Simulation summary

Within HSE06@PBE, ordered Mg0.5Zn0.5O (P3m1) is found to have a calculated band gap of 3.58 eV. As measured, Mg0.5Zn0.5O (alloy) has a band gap of 4.5 eV (film, metastable solid solution).

Within GGA-PBEsol, V4GaS8 (F-43m) is found to have a calculated band gap of 0.00 eV. Measurements on it find a band gap of 0.26 eV (cubic lacunar spinel, single crystal, 300 K, infrared reflectivity).

Within HSE06@PBE, the (110) surface of BaSrO2 (P4/mmm) (13.6 Å film) is found to have a calculated band gap of 3.27 eV.

The (001) surface plane of MnP-type nickel monosilicide (Pnma) (11.0 Å thin film) was studied in r²SCAN, where its calculated band gap equals 0.00 eV. Experimentally, bulk NiSi (Pnma) has a band gap of 0 eV (a metal, no gap).

A sheet of LaBiO2I2 (P4mm) (1 monolayer) was studied in r2SCAN+rVV10, where its calculated band gap equals 2.00 eV.

GeSi5 (Imm2) was studied in PBE0@PBE, where its calculated band gap equals 1.69 eV.

Within HSE06@PBE, the (010) surface plane of α-calcium dihydride (5.4 Å thin film) is found to have a calculated band gap of 4.28 eV.

The (0001) surface of dhcp Al (P63/mmc) (6.9 Å film) was studied in PBE+D3, where its calculated band gap equals 0.00 eV. In experiments on bulk Al (phase not stated), the band gap is 0 eV (a metal, no gap).

A sheet of 3R-MoSSe (R3m) (2-layer) was studied in HSE, where its calculated band gap equals 1.44 eV. Measurements on MoSSe (P3m1) find an optical gap of 1.68 eV (film, 1 layer, photoluminescence).

The (010) surface of AsSbSTe2 (C2/m) (4.0 Å film) was studied in GGA-PBE, where its calculated band gap equals 1.35 eV.

Within GGA-PBE, a sheet of AgP2SbSe6 (C2) (2-layer) is found to have a calculated band gap of 1.25 eV.

A (11-20) film of CdS (about 8 Å thick, with Te for the outermost S) was studied in GGA-PBE, where its calculated band gap equals 2.02 eV.

Within HSE06@PBE, the (001) surface plane of tetragonal caesium perrhenate (I4_1/amd) (11.0 Å thin film) is found to have a calculated band gap of 5.88 eV.

Within r²SCAN, WS2O (P4/mmm) is found to have a calculated band gap of 0.00 eV.

A (111) film of CaF2 (about 9 Å thick) was studied in HSE, where its calculated band gap equals 8.61 eV.

Within PBEsol+D3(BJ), a sheet of 2H-gallium monosulfide (2-layer) is found to have a calculated band gap of 1.99 eV. Experiment gives GaS (2H hexagonal, P63/mmc) a band gap of 2.7 eV (few layers, 5 layers, spectroscopic imaging ellipsometry).

Within optB86b-vdW, the (001) surface of FeS (Pnma) (5.6 Å film) (remark: doubtful) is found to have a calculated band gap of 0.00 eV. Experiment gives bulk FeS (phase not stated) a band gap of 0.1 eV.

Within GGA-PBEsol, a sheet of LiCuHf2Se5 (Cmcm) (2-layer) is found to have a calculated band gap of 0.25 eV.

The (100) surface plane of Si3CGe2 (I-4m2) (5.4 Å thin film) was studied in DFT-LDA (remark: doubtful: the cell's symmetry or starting geometry may have kept it from a lower structure), where its calculated band gap equals 0.00 eV.

Within GGA-PBE, the (001) surface plane of NaCl-type ytterbium(II) sulfide (11.3 Å thin film) is found to have a calculated band gap of 0.00 eV. As measured, bulk YbS (Fm-3m) has an optical gap of 0.98 eV (optical spectroscopy).

Within HSE06@PBE, a sheet of ordered Hf0.25Zr0.75Se2 (P-3m1) (3-layer) is found to have a calculated band gap of 1.05 eV.

The (100) surface plane of o-hafnium dioxide (Pca2_1) (7.9 Å thin film) was studied in GGA-PBE, where its calculated band gap equals 4.09 eV. Experimentally, bulk HfO2 (phase not stated) has a band gap of 5.5 eV.

Within HSE06@PBE, the (010) surface plane of IrSbTe (Pca2_1) (12.8 Å thin film) is found to have a calculated band gap of 0.91 eV.

Within HSE06@PBE, lead(II) selenide (PbSe) (Cmcm) is found to have a calculated band gap of 1.16 eV. In experiments on PbSe (Fm-3m), the band gap is 0.26 eV (295 K, optical absorption edge).

A sheet of FeNi2Br6 (C2/m) (2-layer) was studied in rev-vdW-DF2, where its calculated band gap equals 0.00 eV.

Within r²SCAN, the (010) surface plane of Hf2CN (C2/m) (8.1 Å thin film) is found to have a calculated band gap of 0.00 eV.

Within PBE+D3(BJ), the (0001) surface plane of NaBi3 (P6_3/mmc) (5.6 Å thin film) is found to have a calculated band gap of 0.00 eV.

A sheet of rhombohedral molybdenum(IV) sulfide (3-layer) was studied in PBE0@PBE, where its calculated band gap equals 2.17 eV.

Within HSE, a sheet of indium(II) telluride (InTe) (P6_3/mmc) (3-layer) is found to have a calculated band gap of 1.43 eV. Experimentally, InTe (P63/mmc) has a band gap of 1.8 eV (film, 2 layers, scanning tunnelling spectroscopy).

Within vdW-DF-cx, WMoIrCo4Cu (Pm) is found to have a calculated band gap of 0.00 eV.

Within PBE0@PBE, In3GaSe3S (Pm) is found to have a calculated band gap of 1.80 eV.

ordered InSe0.5S0.5 (Cm) was studied in revPBE+D3(BJ), where its calculated band gap equals 0.70 eV.